Calculated properties

## PtNi$_{8}$ (I4/mmm)
GGA-PBEsol results
E$_{form}$: -0.02 eV atom⁻¹

## Ta5Ag3 (Cmm2)
PET-MAD-S 1.6 (machine-learned potential) results
G$_{VRH}$: 38.68 GPa
E$_{VRH}$: 106.4 GPa
Poisson's ratio (Voigt–Reuss–Hill average): 0.376
longitudinal wave velocity of the polycrystalline aggregate: 3.677 km/s
polycrystalline shear wave velocity: 1.639 km/s
Debye temperature derived from elastic moduli: 211.2 K

## TiCo2Sn (P4/mmm), +1% biaxial strain in the (001) plane, other dimensions held
GGA-PBEsol results
remark: without LO-TO splitting
maximum zone-center phonon frequency (no LO-TO splitting): 269 cm^-1

## Ta$_{3}$Ag$_{2}$ (I4/mmm)
MACE-MPA-0 (machine-learned potential) results
V/N: 17.9 Å³/atom

## NiMgAs (F$\bar{4}$3m), fixed NiZnAs cell
GGA-PBEsol results
avg. NN distance r$_{NN}$: 2.426 Å
mean bond length between the Mg site and its 4 nearest neighbours: 2.426 Å

## SbAs (C2/c)
HSE12s results
calculated band gap E$_{g}$: 0.00 eV
lab value: SbAs (R3m): band gap = 0 eV (metallic, no gap)

## Ga$_{4}$N$_{3}$P (Amm2)
GGA-PBEsol results
bulk modulus B: 141 GPa

## HgSn$_{3}$TeSe$_{3}$ (Amm2)
GGA-PBEsol results
V/N: 26.6 Å³/atom

## Hf$_{3}$PtS$_{4}$Te$_{4}$ (R3m)
GGA-PBEsol results
E$_{form}$: -0.97 eV atom⁻¹

## TaPt$_{6}$Pb (P4/mmm)
LAK results
mean density of states in a window of roughly ±0.2 eV centred on E$_{F}$: 0.482 states/eV per atom

## Rb2LiNF6 (Fm-3m)
GGA-PBEsol results
V/N: 12.9 Å³/atom

## NbCo$_{3}$NiAg (R3m)
optPBE-vdW results
net spin moment: 0.34 μB/atom

## LaCoZn (P$\bar{6}$2m)
r²SCAN results
E$_{form}$: -0.08 eV atom⁻¹

## Se (C222$_{1}$), ε = -3% along [010], all other strain components zero
GW (G₀W₀@r²SCAN) results
calculated minimum direct band gap: 2.015 eV
lab value: unstrained Se (P3221): smallest direct gap = 1.95 eV (at an unstated temperature)

## AuS2Cl (C2221), +1% uniaxial strain along [100], other dimensions held
TASK results
hole effective mass (harmonic mean over directions): 1.486 m_e

## Li$_{2}$CrBr$_{4}$ (C2/m)
PBEsol+DMFT results
calculated band gap E$_{g}$: 1.86 eV

## ZrTiS$_{4}$ (C2/m)
r²SCAN+D3(BJ) results
unit-cell edge length a: 13.04 Å
b-axis lattice constant: 3.543 Å
c lattice constant: 6.138 Å
volumetric mass density: 3.542 g/cc
avg. NN distance r$_{NN}$: 2.456 Å
angle β between the conventional lattice vectors a and c: 117.9 deg

## CaHfPb$_{2}$O$_{6}$ (F$\bar{4}$3m)
GGA-PBEsol results
remark: doubtful: two programs disagree under PBEsol
V/N: 14.2 Å³/atom

## CrSi (P213), +3% biaxial strain in the (110) plane, other dimensions held
r²SCAN results
remark: doubtful: the average over energy may be far from the value at the Fermi level itself, and can even change the other way
mean density of states in a window of roughly ±0.2 eV centred on E$_{F}$: 1.052 states/eV per atom

## TiS$_{2}$ (P6$_{3}$/mmc)
PET-OMat-S (machine-learned potential) results
remark: doubtful: it includes the strain energy of another functional's geometry
total-energy difference E − E_C2/m: -13.97 meV/atom

## chalcopyrite CdSnAs$_{2}$, uniaxially strained by -1% along [100]
vdW-DF-C09 results
calculated band gap E$_{g}$: 0.00 eV
lab value: unstrained CdSnAs2 (chalcopyrite, I-42d): band gap = 0.26 eV

## YBr$_{3}$ (Pmmn)
HSE results
calculated minimum direct band gap: 4.453 eV

## Mg$_{2}$Cr$_{2}$O$_{7}$ (C2/m), moments aligned in the same direction
LDA results
calculated band gap E$_{g}$: 0.31 eV

## Al$_{4}$GaN$_{4}$As (I$\bar{4}$m2)
GGA-PBEsol results
remark: doubtful
mean density of states in a window of roughly ±0.2 eV centred on E$_{F}$: 0.127 states/eV per atom